Computed values

compound & symmetry & system & method & remark & result & lab value \\
\hline
KBiFe$_2$O$_5$ & Pbcn & - & r2SCAN+rVV10 & - & maximum local moment m$_{max}$ 3.49 Bohr magnetons; saturation magnetic polarisation J$_s$ 0.00 T; energy gain of the FM state over the most stable alternative spin configuration -399 meV per magnetic atom & - \\
Hf$_2$Al$_3$C$_4$ & P6$_3$/mmc & - & PBEsol, harmonic & - & PBEsol frequency of the lowest zone-center optical mode (imaginary given as negative) 54 1/cm; highest Γ-point phonon frequency without LO-TO splitting (PBEsol) 812 1/cm; min ω$_{ph}$(q) over cell-doubling q (PBEsol, < 0 if imaginary) -34 1/cm; most negative phonon frequency (PBEsol, 0 if no imaginary modes) -55 1/cm; PBEsol highest phonon frequency ω$_{max}$ 843 1/cm & - \\
Sr$_2$Ni$_3$Te$_2$O$_{12}$ & C2 & - & r2SCAN meta-GGA & the magnetic order is undecided & net spin moment 0.19 μ_B/atom & - \\
M-YNbO$_4$ & - & - & DFT (PBE) & - & atomic volume 12.6 Å^3/atom & volume = 12.22 Å³/atom (diffraction) \\
cubic spinel CdCr$_2$O$_4$ & - & - & DFT (PBE) & - & atomic volume 11.7 Å^3/atom & volume = 11.34 Å³/atom (diffraction) \\
Li$_2$ZnAl$_2$S$_5$ & P2$_1$ & - & r2SCANh & - & calculated direct band gap 4.72 eV; volumetric mass density 2.47 g/cc & - \\
Ta3BeN & Cmcm & wavelength: 633, thickness: 10 & r2SCAN, from the optical spectrum & - & free-carrier plasma energy 3.55 eV & - \\
Ba$_2$PdTeO$_6$ & Fm$\bar{3}$m & - & r2SCAN meta-GGA & - & calculated direct band gap 0.53 eV & - \\
SrPdB$_2$O$_5$ & P1 & - & r2SCAN meta-GGA & - & atomic volume 12.3 Å^3/atom & - \\
Ag3Fe2O5 & C2/m & - & r2SCAN+U & - & net spin moment 0.00 μ_B/atom & - \\
Ho$_5$Tl$_3$ & I4/mcm & - & DFT (PBE) & 4f moments left out & net spin moment 0.00 μ_B/atom & - \\
Sr$_2$HfZrO$_6$ & P2$_1$/c & - & DFT (PBE) & - & heat of formation -3.31 eV per atom & - \\